Relaxed structures from a DFT study of Fe on La's site in La2O3 (P-3m1)

They can include metastable forms and reference structures, such as a clean host or a free molecule. Learned potentials proposed many of the starting structures, and made any amorphous part.

A periodic cell (FeLa47O72, charge +2, atomic moments summing to 2.8 μB), relaxed in r2SCAN:
120
Lattice="-11.8058 -6.8161 0 0 -13.6322 0 -7.8705 0 12.2532" pbc="T T T"
O -5.977 -17.062 0.021
O -7.926 -13.668 0.019
O -5.824 -10.27 0.02
O -9.837 -10.169 0.007
O -3.893 -6.866 0.013
O -1.944 -3.359 0.005
O -11.795 -13.826 0.104
O -3.735 -13.524 0.109
O -8.068 -6.715 0.111
La -3.91 -11.3 1.441
La -7.894 -4.478 1.435
La -1.889 -1.168 1.44
La -9.789 -14.803 1.464
La -5.882 -14.759 1.51
La -11.8 -11.396 1.509
La -7.86 -11.368 1.483
La -9.901 -7.992 1.451
La -2.011 -7.999 1.452
La -5.92 -7.949 1.51
La -3.938 -4.549 1.474
O -1.394 -12.275 2.036
O -10.412 -5.468 2.038
O -11.799 -16.372 2.119
O -9.823 -12.515 2.143
O -5.876 -12.484 2.135
O -7.885 -9.092 2.134
O -5.927 -5.668 2.12
O -1.974 -5.706 2.127
O -3.911 -2.271 2.119
O -7.827 -15.882 2.209
O -11.802 -9.152 2.21
O -3.973 -9.068 2.21
Fe -11.802 -18.114 2.297
O -13.7 -14.808 3.886
O -9.902 -14.803 3.9
O -7.854 -11.361 3.924
O -3.826 -11.416 3.861
O -13.769 -7.864 3.869
O -9.836 -7.87 3.881
O -7.979 -4.6 3.851
O -3.942 -4.548 3.911
O -11.804 -18.132 4.025
O -5.879 -14.757 3.953
O -11.801 -11.39 3.956
O -5.92 -7.944 3.953
La -7.871 -15.912 4.597
La -13.787 -12.512 4.565
La -9.812 -12.507 4.577
La -5.873 -12.474 4.57
La -11.806 -9.092 4.601
La -7.891 -9.091 4.571
La -3.925 -9.096 4.6
La -5.929 -5.659 4.555
La -3.906 -2.274 4.556
La -13.821 -19.358 4.776
La -11.803 -15.804 4.783
La -9.787 -5.727 4.775
O -5.953 -3.455 6.046
O -15.659 -20.407 6.086
O -13.728 -17.067 6.098
O -15.695 -13.65 6.071
O -11.804 -13.698 6.101
O -7.886 -13.657 6.079
O -13.784 -10.18 6.053
O -9.842 -10.187 6.067
O -5.839 -10.244 6.066
O -11.812 -6.759 6.07
O -7.944 -6.771 6.086
O -9.877 -3.446 6.091
La -15.741 -11.367 7.579
La -11.79 -11.357 7.615
La -7.862 -11.363 7.611
La -5.889 -7.967 7.614
La -5.918 -1.133 7.607
La -15.76 -18.179 7.661
La -13.775 -14.746 7.669
La -9.816 -14.748 7.655
La -13.791 -7.976 7.668
La -9.82 -7.986 7.661
La -7.852 -4.563 7.662
La -11.806 -4.542 7.678
O -15.723 -15.898 8.271
O -11.805 -15.907 8.286
O -13.777 -12.473 8.262
O -9.82 -12.477 8.266
O -5.92 -12.503 8.27
O -15.758 -9.111 8.252
O -11.817 -9.085 8.262
O -7.848 -9.109 8.264
O -13.765 -5.691 8.293
O -9.846 -5.687 8.287
O -5.877 -5.69 8.258
O -7.865 -2.295 8.256
O -17.727 -14.758 10.027
O -9.863 -14.749 10.04
O -11.798 -11.392 10.027
O -17.68 -7.946 10.017
O -15.75 -18.217 10.055
O -13.708 -14.721 10.125
O -15.736 -11.364 10.076
O -7.865 -11.362 10.1
O -9.796 -7.952 10.05
O -13.849 -7.933 10.123
O -7.86 -4.635 10.108
O -11.808 -4.545 10.126
La -15.741 -15.906 10.729
La -11.767 -15.899 10.735
La -17.68 -12.536 10.718
La -13.751 -12.452 10.719
La -15.793 -9.102 10.715
La -11.802 -9.095 10.726
La -13.797 -5.662 10.738
La -9.845 -5.719 10.737
La -7.864 -2.286 10.715
La -17.74 -19.321 10.781
La -9.811 -12.481 10.779
La -7.848 -9.118 10.782
O -7.866 -0.357 12.125
O -17.433 -16.873 12.161
O -10.114 -10.065 12.161

A periodic cell (FeLa23O36, charge -1, atomic moments summing to 3.8 μB), relaxed in r2SCAN with forces of up to 0.19 eV/Å left:
60
Lattice="7.8705 0 -6.1266 -3.9353 6.8161 -6.1266 3.9353 6.8161 6.1266" pbc="T T T"
O 1.908 5.754 -8.326
O 5.947 5.758 -8.339
O 3.94 9.103 -7.868
La 3.939 4.564 -7.63
La 5.935 7.934 -7.566
La 1.934 7.953 -7.569
O 5.67 3.597 -6.277
O 3.911 6.683 -6.109
O 7.85 6.687 -6.08
O -0.101 6.902 -6.076
O 6.046 10.307 -6.082
La 3.938 9.106 -4.689
La 4.026 2.272 -4.609
La 5.925 5.582 -4.601
La 1.971 5.68 -4.603
La -1.994 5.782 -4.608
La -0.072 9.145 -4.605
La 7.88 9.111 -4.607
La 5.979 12.564 -4.621
O -0.031 4.555 -3.97
O 5.888 7.942 -4.042
O 1.968 7.987 -4.026
O 3.958 11.37 -4.044
O 6.148 1.307 -3.947
Fe 7.879 2.195 -3.882
O 7.875 4.295 -3.929
O 3.919 4.527 -3.928
O -2.191 8.127 -3.931
O 7.91 11.378 -3.933
O 3.937 9.108 -2.256
O 3.968 2.219 -2.209
O -0.004 2.279 -2.162
O 1.931 5.722 -2.202
O 5.979 5.715 -2.169
O 9.785 5.702 -2.199
O -0.007 9.026 -2.168
O 7.863 9.059 -2.214
O 2.018 12.536 -2.217
La 1.998 7.962 -1.55
La 5.89 7.983 -1.558
La 3.932 11.361 -1.561
La 1.956 1.178 -1.484
La -0.01 4.528 -1.482
La 3.933 4.549 -1.502
La 7.892 4.578 -1.482
La 9.852 7.972 -1.492
La 0.008 11.38 -1.507
O 2.229 3.55 -0.142
O 3.982 6.877 -0.07
O 1.991 10.218 -0.06
O 5.862 10.254 -0.06
O 0.005 13.359 -0.133
O 5.771 3.478 0.045
O 8 6.905 0.061
La 1.901 5.606 1.527
La 5.896 5.702 1.512
La 3.93 9.102 1.498
O 1.98 7.931 2.143
O 3.925 4.59 2.193
O 5.918 7.997 2.15

A periodic cell (FeLa23O36, charge -1, atomic moments summing to 3.9 μB), relaxed in r2SCAN with forces of up to 0.15 eV/Å left:
60
Lattice="7.8705 0 -6.1266 -3.9353 6.8161 -6.1266 3.9353 6.8161 6.1266" pbc="T T T"
O 5.945 5.716 -8.395
O 1.974 5.665 -8.303
O 3.979 9.078 -8.318
La 1.979 7.943 -7.76
La 3.983 4.511 -7.675
La 5.933 7.916 -7.632
O 5.692 3.561 -6.306
O 4.008 6.795 -6.165
O 5.933 10.13 -6.2
O -0.027 6.785 -6.116
La 1.937 5.647 -4.656
La 5.905 5.591 -4.661
La -1.976 5.681 -4.671
La 3.964 9.039 -4.681
La 0.018 9.083 -4.684
La 3.968 2.251 -4.636
La 7.906 9.032 -4.623
La 5.966 12.516 -4.637
O 7.89 4.372 -4.089
O -2.084 8.018 -4.138
O 5.8 1.06 -3.985
Fe 8.46 2.586 -4.042
O -0.017 4.504 -3.981
O 3.91 4.526 -3.985
O 1.988 7.923 -4.035
O 5.926 7.896 -4.009
O 3.99 11.321 -4.028
O 7.904 11.305 -3.988
O 0.007 8.994 -2.257
O 3.928 2.243 -2.177
O 5.951 5.633 -2.236
O 1.929 5.669 -2.232
O 9.799 5.655 -2.232
O 3.952 9.042 -2.242
O 7.887 9.017 -2.208
O 2.03 12.475 -2.213
O 0.02 2.246 -2.146
La 1.984 7.92 -1.576
La 5.925 7.903 -1.565
La 0.008 11.327 -1.556
La 3.965 11.308 -1.568
La 1.962 1.1 -1.48
La -0.014 4.505 -1.493
La 3.916 4.531 -1.543
La 7.876 4.546 -1.495
La 9.88 7.922 -1.477
O -0.009 13.316 -0.208
O 2.174 3.544 -0.084
O 3.947 6.795 -0.061
O 7.863 6.752 -0.071
O 1.994 10.158 -0.053
O 5.933 3.399 -0.037
O 0.001 6.765 -0.025
O 5.854 10.183 -0.044
La 1.996 5.641 1.475
La 5.955 5.669 1.502
La 3.955 9.067 1.494
O 3.982 4.537 2.138
O 2.009 7.921 2.165
O 5.912 7.936 2.16

A periodic cell (FeLa23O36, charge -1, atomic moments summing to 3.9 μB), relaxed in r2SCAN:
60
Lattice="7.8705 0 -6.1266 -3.9353 6.8161 -6.1266 3.9353 6.8161 6.1266" pbc="T T T"
O 5.929 5.787 -8.369
O 1.948 5.669 -8.307
La 1.917 7.935 -7.705
La 3.969 4.546 -7.644
La 5.945 7.985 -7.639
O 3.923 9.084 -7.57
O 5.732 3.578 -6.315
O -0.047 6.842 -6.101
O 6.144 10.247 -6.132
O 3.986 6.57 -6.023
La 3.984 9.039 -4.768
La 0.077 9.114 -4.654
La 3.959 2.242 -4.595
Fe 8.713 2.787 -4.584
La 1.982 5.643 -4.649
La 5.878 5.592 -4.645
La -1.98 5.757 -4.647
La 7.892 9.106 -4.628
La 5.979 12.538 -4.629
O 3.994 11.31 -4.094
O 7.882 4.352 -3.957
O -0.038 4.552 -3.97
O 2.024 7.941 -4.05
O 5.917 7.917 -4.03
O -2.137 8.094 -4.01
O 5.836 1.112 -3.915
O 3.921 4.491 -3.902
O 7.93 11.37 -3.947
O 0.039 9.021 -2.263
O 3.961 9.059 -2.26
O 0.01 2.288 -2.165
O 1.94 5.67 -2.196
O 5.917 5.656 -2.188
O 9.784 5.719 -2.189
O 7.863 9.053 -2.192
O 2.041 12.466 -2.241
O 3.874 2.269 -2.116
La 2.008 7.941 -1.56
La 5.917 7.945 -1.556
La 3.952 11.301 -1.577
La 1.911 1.076 -1.497
La -0.056 4.551 -1.509
La 3.919 4.552 -1.5
La 7.881 4.575 -1.486
La 0.004 11.355 -1.53
La 9.871 7.998 -1.439
O 0.055 13.377 -0.192
O 2.01 10.174 -0.064
O 0.035 6.776 0.014
O 3.894 6.829 -0.032
O 7.863 6.826 -0.036
O 5.843 10.206 -0.015
O 1.916 3.44 0.064
O 5.695 3.523 0.076
La 5.921 5.663 1.482
La 1.975 5.759 1.54
La 3.95 9.114 1.495
O 3.913 4.586 2.165
O 5.897 7.948 2.168
O 1.999 7.988 2.21

A periodic cell (FeLa47O72, charge +3, atomic moments summing to 1.9 μB), relaxed in r2SCAN:
120
Lattice="-11.8058 -6.8161 0 0 -13.6322 0 -7.8705 0 12.2532" pbc="T T T"
O -5.925 -17.04 0.008
O -9.828 -10.217 0.016
O -5.87 -10.234 0.03
O -3.865 -6.881 0.043
O -1.937 -3.397 0.006
O -7.932 -13.664 0.055
O -3.873 -13.547 0.08
O -7.931 -6.761 0.086
O -11.79 -13.916 0.176
O -11.816 -20.038 0.433
O -11.901 -17.286 0.97
La -9.737 -14.776 1.421
La -2.03 -7.961 1.438
La -5.882 -14.742 1.523
La -11.792 -11.386 1.524
La -7.871 -11.361 1.528
La -3.961 -11.316 1.513
La -9.807 -7.968 1.501
La -5.915 -7.945 1.531
La -7.853 -4.497 1.491
La -3.928 -4.544 1.508
La -1.98 -1.154 1.494
Fe -11.819 -18.764 1.818
O -1.752 -12.371 2.097
O -11.796 -9.086 2.117
O -1.969 -5.707 2.14
O -10.07 -5.54 2.074
O -7.812 -15.885 2.211
O -9.825 -12.521 2.161
O -5.899 -12.473 2.184
O -7.879 -9.088 2.183
O -3.962 -9.065 2.218
O -5.893 -5.669 2.16
O -3.918 -2.265 2.154
O -11.803 -18.119 3.59
O -13.607 -14.874 3.813
O -9.966 -14.876 3.808
O -11.803 -11.358 3.948
O -3.886 -11.377 3.933
O -13.764 -7.894 3.889
O -9.837 -7.896 3.896
O -7.905 -4.572 3.91
O -5.892 -14.752 3.976
O -7.887 -11.378 3.989
O -5.903 -7.948 3.99
O -3.914 -4.545 3.951
La -7.876 -15.91 4.604
La -13.768 -12.553 4.572
La -9.852 -12.561 4.583
La -5.878 -12.478 4.618
La -11.804 -9.075 4.591
La -7.88 -9.091 4.624
La -3.899 -9.075 4.609
La -9.851 -5.653 4.644
La -5.903 -5.665 4.597
La -3.921 -2.261 4.609
La -13.742 -19.284 4.652
La -11.778 -15.929 4.832
O -15.608 -13.671 6.044
O -11.803 -6.653 6.022
O -13.631 -17.099 6.064
O -11.775 -13.725 6.097
O -7.956 -13.723 6.134
O -13.787 -10.162 6.116
O -9.871 -10.182 6.112
O -5.864 -10.241 6.115
O -15.686 -6.791 6.131
O -7.923 -6.778 6.134
O -9.912 -3.479 6.061
O -5.936 -3.41 6.103
La -15.754 -18.202 7.638
La -7.875 -11.356 7.638
La -15.713 -11.331 7.612
La -11.787 -11.301 7.612
La -9.801 -7.953 7.65
La -5.871 -7.988 7.615
La -13.829 -7.931 7.649
La -7.84 -4.604 7.634
La -13.732 -14.719 7.685
La -9.793 -14.716 7.738
La -11.797 -4.549 7.715
La -5.952 -1.138 7.673
O -15.678 -15.907 8.252
O -13.75 -12.457 8.284
O -9.848 -12.466 8.326
O -5.918 -12.51 8.295
O -15.802 -9.066 8.326
O -7.842 -9.099 8.267
O -11.829 -9.026 8.262
O -13.766 -5.673 8.329
O -9.832 -5.676 8.334
O -5.847 -5.695 8.253
O -11.75 -15.883 8.353
O -7.88 -2.344 8.354
O -17.695 -14.765 10.036
O -15.748 -18.196 10.06
O -13.71 -14.709 10.123
O -7.862 -11.355 10.084
O -15.72 -11.346 10.087
O -11.796 -11.324 10.057
O -9.798 -7.957 10.076
O -13.833 -7.929 10.118
O -7.835 -4.648 10.138
O -9.745 -14.696 10.238
O -17.795 -7.901 10.216
O -11.801 -4.542 10.161
La -15.692 -15.897 10.706
La -17.626 -12.529 10.707
La -13.733 -12.436 10.742
La -11.837 -9.041 10.704
La -9.861 -5.713 10.747
La -17.705 -19.231 10.803
La -11.765 -15.882 10.783
La -9.842 -12.39 10.811
La -15.786 -9.074 10.763
La -7.834 -9.107 10.778
La -13.797 -5.654 10.762
La -7.864 -2.416 10.754
O -17.386 -16.872 12.155
O -10.112 -10.077 12.164

A periodic cell (FeLa47O72, charge -3, atomic moments summing to 2.2 μB), relaxed in r2SCAN:
120
Lattice="-11.8058 -6.8161 0 0 -13.6322 0 -7.8705 0 12.2532" pbc="T T T"
O -3.878 -13.608 0.022
O -7.91 -6.785 0.011
O -3.958 -6.777 0
O -0.029 -6.819 0.022
La -9.8 -14.809 1.513
La -5.817 -14.715 1.508
La -11.808 -11.366 1.511
La -7.86 -11.321 1.5
La -3.841 -11.322 1.536
La -1.95 -7.987 1.517
La -9.891 -7.875 1.514
La -5.919 -7.911 1.509
La -7.9 -4.463 1.514
La -3.923 -4.533 1.501
La -1.911 -1.063 1.54
Fe -10.776 -17.558 1.863
O -11.836 -15.997 2.158
O -7.739 -15.809 2.156
O -9.819 -12.459 2.158
O -5.879 -12.441 2.158
O -11.79 -9.103 2.194
O -7.903 -9.049 2.158
O -3.955 -9.039 2.186
O -5.888 -5.657 2.169
O -1.967 -5.69 2.177
O -9.956 -5.623 2.161
O -3.888 -2.259 2.179
O -2.06 -12.536 2.297
O -7.86 -11.311 3.95
O -5.934 -7.922 3.949
O -13.739 -14.773 3.96
O -9.816 -14.687 3.962
O -5.85 -14.719 3.967
O -11.805 -11.372 3.956
O -3.969 -11.301 3.993
O -13.756 -7.98 4.003
O -9.848 -7.888 3.956
O -7.812 -4.534 3.964
O -3.914 -4.537 3.96
La -13.863 -19.344 4.624
La -11.741 -15.917 4.554
La -7.87 -15.884 4.583
La -13.756 -12.505 4.618
La -9.823 -12.457 4.612
La -5.912 -12.465 4.614
La -11.789 -9.087 4.649
La -7.891 -9.031 4.611
La -3.945 -9.042 4.646
La -5.887 -5.664 4.616
La -9.837 -5.585 4.558
La -3.927 -2.272 4.626
O -11.892 -18.199 4.981
O -11.784 -13.593 6.144
O -7.85 -13.577 6.122
O -3.948 -13.609 6.11
O -13.767 -10.249 6.141
O -9.829 -10.199 6.118
O -7.851 -6.81 6.132
O -3.929 -6.808 6.108
O -5.875 -3.391 6.113
O -5.928 -10.166 6.167
O -9.598 -3.257 6.162
O -14.073 -16.862 6.269
O -11.82 -7.116 6.268
La -11.831 -4.542 7.517
La -13.798 -14.789 7.634
La -9.815 -14.759 7.624
La -15.74 -11.345 7.634
La -13.734 -7.956 7.642
La -9.876 -7.945 7.643
La -7.876 -4.498 7.613
La -5.879 -1.088 7.648
La -15.756 -18.102 7.665
La -11.805 -11.395 7.67
La -7.871 -11.337 7.673
La -5.958 -7.936 7.683
O -11.8 -15.927 8.224
O -13.773 -5.648 8.244
O -9.867 -5.638 8.222
O -13.794 -12.491 8.302
O -9.811 -12.474 8.327
O -5.921 -12.46 8.33
O -15.741 -9.083 8.282
O -7.892 -9.091 8.349
O -5.897 -5.659 8.291
O -7.822 -2.228 8.314
O -15.805 -15.838 8.387
O -11.809 -9.148 8.356
O -9.868 -14.76 10.046
O -15.742 -18.162 10.102
O -13.734 -14.755 10.086
O -17.771 -14.729 10.125
O -11.815 -11.415 10.091
O -15.748 -11.341 10.073
O -7.869 -11.342 10.144
O -17.667 -7.908 10.069
O -13.804 -7.9 10.075
O -9.844 -7.907 10.068
O -7.885 -4.565 10.053
O -11.816 -4.537 10.064
La -11.791 -15.917 10.718
La -17.721 -12.472 10.75
La -13.783 -12.486 10.749
La -15.744 -9.066 10.742
La -9.859 -5.661 10.72
La -13.774 -5.645 10.734
La -7.863 -2.245 10.742
La -17.729 -19.291 10.822
La -15.754 -15.865 10.782
La -9.815 -12.488 10.818
La -11.813 -9.097 10.762
La -7.914 -9.09 10.83
O -10.082 -10.08 12.112
O -7.881 -0.266 12.108
O -17.528 -16.91 12.205
O -15.704 -13.582 12.215
O -17.717 -10.227 12.223
O -13.823 -10.176 12.223
O -13.719 -3.381 12.241
O -9.842 -3.448 12.227

A periodic cell (FeLa47O72, charge -3, atomic moments summing to 2.2 μB), relaxed in r2SCAN:
120
Lattice="-11.8058 -6.8161 0 0 -13.6322 0 -7.8705 0 12.2532" pbc="T T T"
O -3.9 -13.642 0.007
O -7.912 -6.775 0.041
O -3.946 -6.787 0.004
O -11.829 -13.693 0.052
La -9.837 -14.874 1.547
La -5.84 -14.745 1.511
La -11.801 -11.393 1.516
La -7.866 -11.351 1.501
La -3.86 -11.33 1.533
La -1.942 -8.012 1.537
La -9.896 -7.896 1.533
La -5.921 -7.926 1.515
La -3.926 -4.551 1.506
La -1.92 -1.091 1.537
La -7.94 -4.501 1.55
O -9.818 -12.512 2.143
O -11.823 -16.018 2.192
O -7.779 -15.855 2.169
O -5.885 -12.469 2.157
O -11.794 -9.126 2.203
O -7.9 -9.072 2.159
O -3.956 -9.053 2.204
O -5.905 -5.665 2.165
O -1.961 -5.707 2.183
O -9.94 -5.639 2.182
O -3.903 -2.273 2.184
O -2.063 -12.55 2.258
Fe -11.064 -17.754 2.449
O -7.862 -11.341 3.937
O -13.758 -14.778 3.988
O -9.807 -14.694 3.984
O -5.874 -14.746 3.967
O -11.796 -11.387 3.954
O -3.968 -11.321 3.99
O -13.758 -7.992 4.001
O -9.844 -7.937 3.979
O -5.929 -7.944 3.952
O -7.792 -4.562 3.988
O -3.915 -4.548 3.958
La -13.841 -19.346 4.594
La -11.748 -15.892 4.638
La -7.882 -15.916 4.605
La -13.76 -12.507 4.624
La -9.821 -12.474 4.62
La -5.911 -12.486 4.617
La -7.879 -9.073 4.617
La -5.873 -5.686 4.627
La -9.8 -5.64 4.635
La -3.936 -2.282 4.625
La -11.793 -9.107 4.652
La -3.944 -9.063 4.651
O -11.862 -18.208 4.763
O -7.842 -13.59 6.144
O -3.955 -13.625 6.125
O -13.768 -10.257 6.133
O -9.821 -10.232 6.126
O -5.943 -10.205 6.147
O -3.929 -6.807 6.11
O -5.86 -3.41 6.132
O -11.776 -13.579 6.156
O -7.819 -6.842 6.155
O -9.615 -3.29 6.207
O -13.998 -16.916 6.257
O -11.811 -7.069 6.264
La -11.819 -4.559 7.511
La -13.79 -14.794 7.632
La -15.732 -11.351 7.648
La -13.731 -7.959 7.644
La -7.857 -4.516 7.641
La -15.742 -18.133 7.653
La -9.796 -14.771 7.651
La -11.792 -11.411 7.677
La -7.861 -11.356 7.687
La -9.864 -7.969 7.652
La -5.954 -7.943 7.678
La -5.87 -1.099 7.663
O -11.791 -15.936 8.214
O -13.756 -5.664 8.244
O -9.854 -5.663 8.222
O -15.792 -15.86 8.346
O -13.786 -12.498 8.306
O -5.912 -12.473 8.345
O -11.806 -9.155 8.346
O -15.73 -9.09 8.299
O -5.881 -5.668 8.307
O -7.807 -2.248 8.332
O -9.806 -12.49 8.352
O -7.882 -9.11 8.355
O -11.803 -4.55 10.039
O -15.719 -18.188 10.074
O -13.722 -14.764 10.06
O -9.856 -14.777 10.061
O -17.763 -14.729 10.1
O -11.804 -11.424 10.1
O -15.738 -11.35 10.094
O -17.656 -7.918 10.09
O -13.798 -7.911 10.085
O -9.832 -7.926 10.068
O -7.874 -4.591 10.077
O -7.871 -11.363 10.165
La -11.791 -15.926 10.715
La -9.857 -5.68 10.721
La -13.763 -5.649 10.735
La -17.713 -19.28 10.839
La -15.753 -15.887 10.762
La -17.701 -12.494 10.761
La -13.771 -12.509 10.752
La -9.81 -12.504 10.839
La -15.734 -9.075 10.754
La -11.803 -9.107 10.764
La -7.884 -9.11 10.842
La -7.846 -2.263 10.76
O -17.473 -16.902 12.1
O -10.092 -10.082 12.139
O -7.883 -0.296 12.137
O -15.688 -13.615 12.208
O -17.717 -10.245 12.236
O -13.807 -10.182 12.239
O -9.845 -3.469 12.242
O -13.719 -3.394 12.233

A periodic cell (FeLa23O36, charge -3, atomic moments summing to 2.2 μB), relaxed in r2SCAN with forces of up to 0.12 eV/Å left:
60
Lattice="7.8705 0 -6.1266 -3.9353 6.8161 -6.1266 3.9353 6.8161 6.1266" pbc="T T T"
O 1.959 5.651 -8.36
O 5.909 5.758 -8.278
La 1.923 7.9 -7.686
La 3.946 4.546 -7.627
La 5.936 8.002 -7.601
O 3.886 9.112 -7.394
O 5.644 3.513 -6.27
O 0.079 6.698 -6.167
O 6.188 10.25 -6.061
O 3.89 6.551 -6.048
La 3.958 9.086 -4.774
La 6.004 12.521 -4.65
La 3.967 2.261 -4.578
La 5.853 5.613 -4.612
La 1.949 5.668 -4.646
La -1.994 5.788 -4.598
La 7.884 9.091 -4.621
La 0.074 9.179 -4.628
O 3.991 11.347 -4.109
O 5.875 7.936 -4.036
O 2.027 7.961 -4.047
O 5.793 1.082 -3.895
O -0.06 4.546 -3.932
O 3.893 4.492 -3.88
O 7.95 11.363 -3.923
O 7.802 4.673 -3.828
O -2.201 7.98 -3.787
O 3.942 9.105 -2.257
O 1.906 5.733 -2.234
O 5.822 5.721 -2.15
O 0.041 9.057 -2.222
O 7.841 9.051 -2.195
O 2.048 12.483 -2.236
O -0.013 2.28 -2.145
O 3.888 2.271 -2.066
O 9.802 5.725 -2.065
La 3.957 11.342 -1.551
La 1.915 1.078 -1.473
La -0.045 4.565 -1.469
La 3.866 4.587 -1.48
La 7.816 4.613 -1.521
La 1.998 7.965 -1.537
La 5.873 7.98 -1.532
La 0.016 11.364 -1.509
La 9.84 8.021 -1.41
O 1.861 3.801 -0.099
O 3.896 6.918 -0.059
O 0.081 13.323 -0.12
O 0.017 6.862 -0.008
O 7.821 6.875 -0.045
O 2.013 10.159 -0.033
O 5.824 10.226 -0.033
O 5.659 3.613 0.095
Fe 1.382 2.493 1.134
La 5.917 5.695 1.478
La 3.911 9.112 1.524
La 1.894 5.688 1.617
O 3.938 4.671 2.205
O 5.891 7.987 2.15
O 1.984 7.98 2.256

A periodic cell (FeLa23O36, charge -2, atomic moments summing to 3.1 μB), relaxed in r2SCAN with forces of up to 0.12 eV/Å left:
60
Lattice="7.8705 0 -6.1266 -3.9353 6.8161 -6.1266 3.9353 6.8161 6.1266" pbc="T T T"
O 1.904 5.713 -8.333
O 5.953 5.715 -8.297
La 3.925 4.509 -7.629
La 1.951 7.931 -7.616
La 5.944 7.943 -7.628
O 3.944 9.013 -7.197
O 5.635 3.476 -6.278
O -0.138 6.867 -6.085
O 6.179 10.394 -6.089
O 3.894 6.447 -6.032
La 5.845 5.613 -4.665
La 3.904 9.098 -4.735
La 7.88 9.11 -4.654
La 4.089 2.224 -4.596
La 1.971 5.642 -4.625
La -1.998 5.762 -4.598
La -0.114 9.145 -4.646
La 6.001 12.557 -4.649
O 7.819 4.371 -4.102
O 5.863 7.942 -4.08
O 1.944 7.963 -4.065
O 3.965 11.35 -4.068
Fe 7.975 2.472 -3.998
O -0.042 4.528 -3.96
O 6.229 1.279 -3.871
O 3.916 4.475 -3.9
O -2.261 8.02 -3.909
O 7.924 11.365 -3.914
O 9.745 5.698 -2.255
O 7.845 9.014 -2.253
O 2.026 12.52 -2.25
O 3.971 2.186 -2.2
O 0.008 2.277 -2.17
O 1.922 5.702 -2.21
O 5.987 5.696 -2.211
O -0.007 9.032 -2.239
O 3.931 9.076 -2.229
La 7.904 4.487 -1.587
La 1.967 7.954 -1.569
La 5.89 7.959 -1.575
La 3.923 11.335 -1.569
La 1.952 1.139 -1.496
La -0.004 4.516 -1.469
La 3.938 4.531 -1.502
La 9.857 7.958 -1.501
La -0.005 11.38 -1.533
O -0.009 13.371 -0.179
O 2.216 3.533 -0.146
O 3.967 6.846 -0.071
O 1.978 10.188 -0.081
O 5.837 10.23 -0.086
O 0.015 6.784 -0.021
O 5.645 3.546 0.069
O 8.036 6.913 0.064
La 1.926 5.646 1.479
La 5.9 5.684 1.47
La 3.953 9.091 1.481
O 2.001 7.944 2.129
O 5.93 7.989 2.133
O 3.91 4.606 2.18

A periodic cell (FeLa23O36, charge +2, atomic moments summing to 2.8 μB), relaxed in r2SCAN with forces of up to 0.15 eV/Å left:
60
Lattice="7.8705 0 -6.1266 -3.9353 6.8161 -6.1266 3.9353 6.8161 6.1266" pbc="T T T"
O 5.88 5.738 -8.445
O 3.894 8.984 -8.447
O 1.841 5.798 -8.35
La 3.86 4.58 -7.735
La 5.829 7.906 -7.563
La 1.881 8.008 -7.559
O 5.509 3.585 -6.352
O 1.985 3.46 -6.175
O 3.963 6.799 -6.16
O 2.073 10.205 -6.215
O 5.72 10.154 -6.22
O -0.094 6.959 -6.051
O 7.841 6.551 -6.02
O 7.819 0.783 -5.661
La 3.905 2.367 -4.701
La 5.857 5.594 -4.712
La -1.978 5.741 -4.666
La 7.86 9.055 -4.673
La 1.929 5.692 -4.613
La -0.078 9.101 -4.603
La 3.916 9.098 -4.572
La 5.771 12.617 -4.586
O 7.851 3.591 -4.435
Fe 7.829 1.866 -4.187
O 7.772 11.443 -4.22
O 6.073 1.377 -3.957
O -0.075 4.559 -4.045
O 3.897 4.599 -3.956
O 5.882 7.909 -4.032
O 1.942 7.985 -3.962
O -2.217 8.157 -3.937
O 3.872 11.402 -3.899
O 3.956 2.259 -2.273
O 6.089 5.639 -2.31
O 7.822 9.094 -2.317
O -0.059 2.297 -2.221
O 1.895 5.678 -2.206
O 9.797 5.658 -2.163
O -0.061 9 -2.102
O 3.947 9.065 -2.125
O 1.836 12.597 -1.973
La 3.964 4.563 -1.552
La 5.936 7.917 -1.596
La 1.968 1.313 -1.48
La -0.073 4.539 -1.515
La 7.88 4.451 -1.451
La 1.969 7.917 -1.528
La 9.773 8.041 -1.548
La -0.045 11.237 -1.491
La 3.866 11.368 -1.477
O 2.381 3.519 -0.11
O 1.931 10.187 -0.063
O 7.92 6.88 0.047
O 3.899 6.671 0.052
La 2.025 5.602 1.451
La 3.898 9.087 1.471
La 5.846 5.75 1.6
O 1.937 7.901 2.102
O 5.878 8.002 2.152
O 3.966 4.509 2.286

A periodic cell (FeLa23O36, charge +1, atomic moments summing to 3.8 μB), relaxed in r2SCAN with forces of up to 0.11 eV/Å left:
60
Lattice="7.8705 0 -6.1266 -3.9353 6.8161 -6.1266 3.9353 6.8161 6.1266" pbc="T T T"
O 3.975 8.914 -8.451
O 5.94 5.712 -8.447
O 1.9 5.755 -8.402
La 3.931 4.591 -7.721
La 1.959 7.97 -7.58
La 5.925 7.881 -7.544
O 5.638 3.573 -6.347
O 2.047 3.477 -6.157
O 3.926 6.828 -6.229
O 2.086 10.135 -6.223
O 5.804 10.109 -6.229
O -0.017 6.936 -6.058
O 7.918 0.726 -5.711
La 3.968 2.346 -4.678
La -1.907 5.722 -4.674
La 7.902 9.051 -4.659
La 6.028 5.529 -4.642
La 2.018 5.678 -4.612
La 0.009 9.094 -4.616
La 3.966 9.09 -4.611
La 5.826 12.581 -4.644
Fe 7.917 1.764 -4.173
O 7.845 11.435 -4.224
O 7.985 4.145 -4.101
O 6.141 1.336 -3.986
O 0.002 4.557 -4.026
O 5.935 7.884 -4.035
O 3.913 11.401 -3.954
O 3.992 4.6 -3.95
O 2.007 7.964 -3.948
O -2.117 8.112 -3.948
O 4.003 2.254 -2.27
O 7.886 9.113 -2.301
O -0.004 2.307 -2.223
O 1.977 5.673 -2.196
O 6.112 5.657 -2.221
O 3.997 9.094 -2.163
O 9.902 5.692 -2.079
O 0.015 9.02 -2.138
O 1.914 12.588 -2.011
La 7.953 4.392 -1.607
La 5.963 7.927 -1.579
La 2.014 1.304 -1.471
La 0 4.549 -1.514
La 4.021 4.557 -1.532
La 2.033 7.911 -1.518
La 9.84 8.06 -1.517
La 0.038 11.239 -1.503
La 3.932 11.369 -1.513
O 2.383 3.495 -0.12
O 2.007 10.193 -0.062
O 0.001 6.663 0.001
O 4.061 6.771 -0.039
O 7.975 6.963 0.1
La 1.996 5.549 1.501
La 3.948 9.083 1.477
La 5.905 5.772 1.553
O 1.985 7.886 2.1
O 4.013 4.528 2.245
O 5.922 8.007 2.166
